Computed values

1. monoclinic As2 Ba1 Ge1 O8 (C2/m, no. 12), -1% biaxial strain in the (001) plane: r²SCAN lattice parameter a 8.025 Å, lattice parameter b 5.271 Å, cell parameter along the c axis 7.858 Å, D_calc 4.894 g/cm3, shortest center-to-vertex distance in the Ge coordination polyhedron 1.840 Å, first-shell Ge bond distance (max.) 1.894 Å
2. wolframite-type MgWO4 (P2/c): GGA-PBEsol lattice parameter a 4.693 Å, lattice parameter b 5.684 Å, cell parameter along the c axis 4.928 Å, D_calc 6.876 g/cm3, avg. NN distance r_NN 1.881 Å, interaxial angle β in the conventional cell 90.56 degrees [measured: a = 4.686, b = 5.674, c = 4.927 Å (powder XRD, on the paper's own axes), density = 6.89 g/cm³]
3. rhombohedral Al3 In1 P1 Sb3 (R3m, no. 160): r²SCAN lattice parameter a 4.322 Å, cell parameter along the c axis 42.22 Å, D_calc 4.317 g/cm3, avg. NN distance r_NN 2.579 Å
4. monoclinic Rh1 S2 Te1 (C2/m, no. 12), +0.8% biaxial strain in the (001) plane: r²SCAN lattice parameter a 6.241 Å, lattice parameter b 3.595 Å, cell parameter along the c axis 7.903 Å, D_calc 5.707 g/cm3, avg. NN distance r_NN 2.451 Å, shortest center-to-vertex distance in the Rh coordination polyhedron 2.383 Å
5. D019 Fe3Sn, -1.2% biaxial strain in the (0001) plane: r²SCAN lattice parameter a 5.416 Å, cell parameter along the c axis 4.382 Å, D_calc 8.539 g/cm3, avg. NN distance r_NN 2.528 Å, shortest center-to-vertex distance in the Sn coordination polyhedron 2.712 Å, first-shell Sn bond distance (max.) 2.775 Å [measured: unstrained Fe3Sn (Ni3Sn type (D0_19), P63/mmc): a = 5.458, c = 4.361 Å (X-ray diffraction)]
6. tetragonal Ag1 Pd5 Se1 (P4/mmm, no. 123): r²SCAN lattice parameter a 4.004 Å, cell parameter along the c axis 7.071 Å, D_calc 10.53 g/cm3, avg. NN distance r_NN 2.611 Å
7. tetragonal Cu1 Nb3 Ru4 (I4/mmm, no. 139), -1.2% biaxial strain in the (001) plane: r²SCAN lattice parameter a 4.369 Å, cell parameter along the c axis 12.45 Å, D_calc 10.44 g/cm3, avg. NN distance r_NN 2.630 Å, shortest center-to-vertex distance in the Cu coordination polyhedron 2.694 Å, first-shell Cu bond distance (max.) 3.089 Å
8. rhombohedral Bi2 Ca1 Hf1 O6 (R3, no. 146): HSE lattice parameter a 5.928 Å, cell parameter along the c axis 15.06 Å, D_calc 7.964 g/cm3, avg. NN distance r_NN 2.137 Å, shortest center-to-vertex distance in the Bi coordination polyhedron 2.176 Å, first-shell Bi bond distance (max.) 2.727 Å
9. CsCl-type CoSi (Pm-3m): r²SCAN lattice parameter a 2.763 Å, D_calc 6.852 g/cm3, avg. NN distance r_NN 2.393 Å [measured: CoSi (P213): density = 6.56 g/cm³ (300 K)]
10. monoclinic barium aluminate (C2, no. 5): GGA-PBEsol lattice parameter a 8.984 Å, lattice parameter b 5.189 Å, cell parameter along the c axis 8.871 Å, D_calc 4.101 g/cm3, avg. NN distance r_NN 1.899 Å, interaxial angle β in the conventional cell 90.60 degrees [measured: BaAl2O4 (P63): density = 3.99 g/cm³]
11. orthorhombic Ag1 Cu3 Ru2 (Amm2, no. 38), at 3 GPa: r²SCAN lattice parameter a 4.431 Å, lattice parameter b 2.507 Å, cell parameter along the c axis 14.24 Å, D_calc 10.51 g/cm3, avg. NN distance r_NN 2.507 Å, shortest center-to-vertex distance in the Ru coordination polyhedron 2.507 Å
12. monoclinic As5 In6 Sb1 (Cm, no. 8): r²SCAN lattice parameter a 7.570 Å, lattice parameter b 13.12 Å, cell parameter along the c axis 7.679 Å, D_calc 5.465 g/cm3, avg. NN distance r_NN 2.588 Å, interaxial angle β in the conventional cell 109.1 degrees
13. monoclinic Bi1 La1 Sb1 Y1 (Cm, no. 8): r²SCAN lattice parameter a 7.892 Å, lattice parameter b 4.556 Å, cell parameter along the c axis 7.876 Å, D_calc 6.949 g/cm3, avg. NN distance r_NN 3.183 Å, avg. distance from Y to its 6 NNs 3.165 Å
14. tetragonal Bi1 Ca2 Sn1 (P4/mmm, no. 123): r²SCAN lattice parameter a 5.130 Å, cell parameter along the c axis 4.462 Å, D_calc 5.768 g/cm3, avg. NN distance r_NN 3.399 Å, avg. distance from Ca to its 12 NNs 3.475 Å
15. orthorhombic Mg3 Se4 Zn1 (Amm2, no. 38), +2% biaxial strain in the (010) plane: r²SCAN lattice parameter a 4.285 Å, lattice parameter b 9.930 Å, cell parameter along the c axis 10.16 Å, D_calc 3.490 g/cm3, avg. NN distance r_NN 2.534 Å, shortest center-to-vertex distance in the Se coordination polyhedron 2.504 Å
16. ScNb2Mn3 (P4/mmm): r²SCAN (remark: doubtful: the run may have ended in a false, metastable or unconverged electronic or spin state) lattice parameter a 3.107 Å, cell parameter along the c axis 9.435 Å, D_calc 7.214 g/cm3, avg. NN distance r_NN 2.633 Å, shortest center-to-vertex distance in the Nb coordination polyhedron 2.560 Å, first-shell Nb bond distance (max.) 2.741 Å
17. trigonal Mo4 Nb2 W3 (P-3m1, no. 164), +0.5% biaxial strain in the (0001) plane: r²SCAN lattice parameter a 4.514 Å, cell parameter along the c axis 8.289 Å, D_calc 12.73 g/cm3, avg. NN distance r_NN 2.732 Å, shortest center-to-vertex distance in the W coordination polyhedron 2.725 Å, first-shell W bond distance (max.) 3.191 Å
18. trigonal Mg3 Mn3 Se4 Te2 (P3m1, no. 156): HSE (remark: not the ground state) lattice parameter a 4.316 Å, cell parameter along the c axis 21.20 Å, D_calc 3.926 g/cm3, avg. NN distance r_NN 2.602 Å, shortest center-to-vertex distance in the Se coordination polyhedron 2.557 Å, first-shell Se bond distance (max.) 2.614 Å
19. rhombohedral Al4 Ga3 In1 P8 (R3m, no. 160): GGA-PBEsol lattice parameter a 3.895 Å, cell parameter along the c axis 76.41 Å, D_calc 3.373 g/cm3, avg. NN distance r_NN 2.369 Å
20. orthorhombic Ge2 Si1 (Imm2, no. 44): GGA-PBEsol lattice parameter a 3.950 Å, lattice parameter b 11.84 Å, cell parameter along the c axis 5.577 Å, D_calc 4.415 g/cm3, avg. NN distance r_NN 2.405 Å, shortest center-to-vertex distance in the Ge coordination polyhedron 2.397 Å
21. TaPO5 (P4/nmm): HSE lattice parameter a 6.455 Å, cell parameter along the c axis 4.008 Å, D_calc 5.805 g/cm3, avg. NN distance r_NN 1.604 Å
22. orthorhombic Hf1 Pt1 Si1 (Pnma, no. 62): GGA-PBEsol lattice parameter a 6.519 Å, lattice parameter b 3.867 Å, cell parameter along the c axis 7.495 Å, D_calc 14.12 g/cm3, avg. NN distance r_NN 2.546 Å [measured: a = 6.55, b = 3.881, c = 7.505 Å (quoted from experiment, on the paper's own axes)]
23. TiVInC (P-3m1): r²SCAN lattice parameter a 3.077 Å, cell parameter along the c axis 13.78 Å, D_calc 6.631 g/cm3, avg. NN distance r_NN 2.287 Å
24. hexagonal Hf1 Te1 (P-6m2, no. 187): r²SCAN lattice parameter a 3.750 Å, cell parameter along the c axis 3.850 Å, D_calc 10.84 g/cm3, avg. NN distance r_NN 2.897 Å, shortest distance between hafnium and a neighbouring atom 2.897 Å